DFT results

Compound & Symmetry & System & measured & Method & Remark & Result \\
\hline
ZrRuSi & Cc, monoclinic & neutral Si vacancy (V$_{Si}$) (next to 3 Ru and 6 Zr), 36-atom cell, from the pure elements & - & MACE-MPA-0 (machine-learned potential) & - & defect formation energy 3.34 eV \\
Ba5P4 & Cmce & - & a = 16.521, b = 8.342, c = 8.422 Å (on the paper's own axes) & r2SCAN & - & lattice constant a 16.63 Å; lattice constant b 8.396 Å; lattice constant c 8.482 Å \\
ScCuSe$_{2}$ & P3m1, trigonal & (11$\bar{2}$0)-oriented surface, 7.8 Å film & - & PBEsol & - & calculated smallest direct gap 1.230 eV \\
PdNi$_{2}$Sn$_{4}$ & C2/m, monoclinic & (001)-oriented surface, 5.1 Å film & - & HSE06 & doubtful: it includes the strain energy of another functional's geometry & surface energy 0.99 J/m2 \\
Hf$_{2}$Ge & I4/mcm, tetragonal & - & - & r2SCAN & - & density of states within about 0.2 eV of the Fermi level 0.367 states/eV per atom \\
K$_{3}$BAs$_{2}$ & C2/c, monoclinic & (110)-oriented surface, 6.3 Å film & - & HLE16 & - & electron affinity 1.68 eV \\
BeCu$_{3}$Se$_{2}$Te$_{2}$ & C2, monoclinic & - & - & MGGAC & - & density of states within about 0.4 eV of the Fermi level 0.595 states/eV per atom \\
BeCd$_{2}$O$_{3}$ & Cmc2$_{1}$, orthorhombic & Hg at the Cd position (Hg$_{Cd}$), 1 in 16 & - & DD-RSH-CAM & - & calculated widest gap near the Fermi level 3.070 eV; calculated gap between filled and empty levels 3.070 eV \\
TiMoAl$_{4}$ & Imma, orthorhombic & (110)-oriented surface, 8.2 Å film & - & r2SCAN & - & density of states within about 0.2 eV of the Fermi level 0.540 states/eV per atom; spin polarisation near the Fermi level -4.92 %; largest spin moment on one atom 1.042 μB \\
Mg$_{6}$CrS$_{8}$ & Fm$\bar{3}$m, cubic & neutral S vacancy (V$_{S}$) (6-fold site), 30-atom cell, from the pure elements & - & PBEsol & - & defect formation energy 1.39 eV \\
Bi$_{3}$InSe$_{6}$ & Cmc2$_{1}$, orthorhombic & (110)-oriented surface, 8.9 Å film & - & r2SCAN & - & ionization energy 5.76 eV \\
VS & P$\bar{6}$m2, hexagonal & (11$\bar{2}$0)-oriented surface, 6.2 Å film & - & PBEsol+SOC & - & work function 4.04 eV \\
YAgSe$_{2}$ & P2$_{1}$2$_{1}$2$_{1}$, orthorhombic & - & - & EV93 & - & calculated band gap 1.53 eV \\
Fe$_{2}$Sb$_{3}$ & R$\bar{3}$c, rhombohedral & (10$\bar{1}$1)-oriented surface, 10.4 Å film & - & AM05 & - & work function 4.31 eV \\
Ag3BrI2 & Imm2 & (100) surface, 11.3 Å film & - & r2SCAN & - & surface energy 0.11 J/m2 \\
Mg$_{4}$Zn$_{3}$ & R$\bar{3}$, rhombohedral & - & - & r2SCAN+rVV10 & - & density of states within about 0.4 eV of the Fermi level 0.292 states/eV per atom \\
Cu2Sb-type MnAlGe & - & - & ordered moment = 1.4 μB (powder, for Mn, neutron diffraction) & r2SCAN+rVV10 & - & density of states within about 0.4 eV of the Fermi level 0.335 states/eV per atom; spin polarisation near the Fermi level 33.65 %; largest spin moment on one atom 2.582 μB \\
BiAs$_{3}$Te$_{3}$ & Cm, monoclinic & - & - & SG4 & - & energy of mixing from Bi4Te3 and As4Te3 in the R-3m structure 17.13 meV/atom \\
CaAu2Al & R-3m & - & - & MACE-MPA-0 (machine-learned potential) & - & energy of formation -0.64 eV/atom \\
B2 ScIr & Pm$\bar{3}$m, cubic & (110)-oriented surface, 11.3 Å film & - & r2SCAN & - & work function 4.24 eV \\
La$_{2}$Al$_{2}$PbGe$_{3}$ & P3m1, trigonal & - & - & SevenNet-0 (machine-learned potential) & - & volume 25.6 Å³/atom \\
Ba4As2ClI & P2/m & S substituting for Cl, 1 in 4 & - & PET-OMat-S (machine-learned potential) & - & substitution energy 1.30 eV \\
La$_{3}$Pt$_{4}$Ge$_{2}$ & C2/m, monoclinic & (110)-oriented surface, 8.0 Å film & - & r2SCAN & - & work function 3.32 eV \\
Pb2Cd6Se4TeS3 & Fmm2 & - & - & r2SCAN & - & mean electron mass 0.25 m_e \\
AlCu & P2$_{1}$/m, monoclinic & - & AlCu (η2, C2/m): formation enthalpy = -39.9 kJ/mol, or -0.207 eV/atom & r2SCAN & - & energy of formation -0.19 eV/atom \\
Al2Ga2NPAs2 & C2 & - & - & PET-MAD-S 1.6 (machine-learned potential) & - & bulk modulus 90 GPa \\
Li$_{3}$Ba$_{2}$NbN$_{4}$ & C2/c, monoclinic & (001)-oriented surface, 14.3 Å film & - & optB88-vdW & - & electron affinity 1.72 eV \\
WOF$_{3}$ & - & 2D form & - & r2SCAN & - & lattice constant a 5.508 Å; lattice constant b 5.542 Å; height between the outermost atoms 3.640 Å \\
Cd$_{4}$Pt$_{4}$SiGe$_{3}$ & Pm, monoclinic & - & - & PBEsol & - & calculated band gap 0.00 eV \\
In$_{6}$GaTe$_{4}$Se$_{3}$ & Cm, monoclinic & P at the Se position (P$_{Se}$) (site 3 of 3), 1 in 9 & - & PBEsol & - & lattice constant a 7.304 Å; lattice constant b 4.206 Å; lattice constant c 24.08 Å; mean distance from the doped site to its 6 nearest neighbours 2.690 Å; change in volume per atom -1.075 % \\
Mg3Sc4Cu & P4/mmm & Li substituting for Mg (13-fold site), 1 in 12 & - & HSE06 & doubtful: it includes the strain energy of another functional's geometry & substitution energy 0.55 eV \\
Mn$_{2}$CoGe & F$\bar{4}$3m, cubic & - & - & PBEsol+DMFT & - & largest lasting moment of a d shell in the paramagnet 3.316 μB; largest instantaneous moment of a d shell 3.521 μB \\